Simulation summary

1. monoclinic V₃Cr₂O₆ (C2/m): r²SCAN+U volume 10 Å³/atom
2. monoclinic CrCoF₆ (P2₁/c): r²SCAN+U volume 12 Å³/atom
3. cubic CrTe₂ (Fd-3m): GGA-PBE volume 27 Å³/atom
4. MoSi2-type Hf2Cu (I4/mmm): GGA-PBE volume 19 Å³/atom [lab value: volume 18.64 Å³/atom (diffraction)]
5. monoclinic Ir₄B₅ (C2/m): GGA-PBE volume 11 Å³/atom
6. CsRbGeF6 (F-43m): HSE06 hybrid DFT volume 20 Å³/atom
7. cubic ReTaTe (F-43m): r2SCAN meta-GGA volume 20 Å³/atom
8. LiBaLaBeO4 (Cmc21): GGA-PBE volume 13 Å³/atom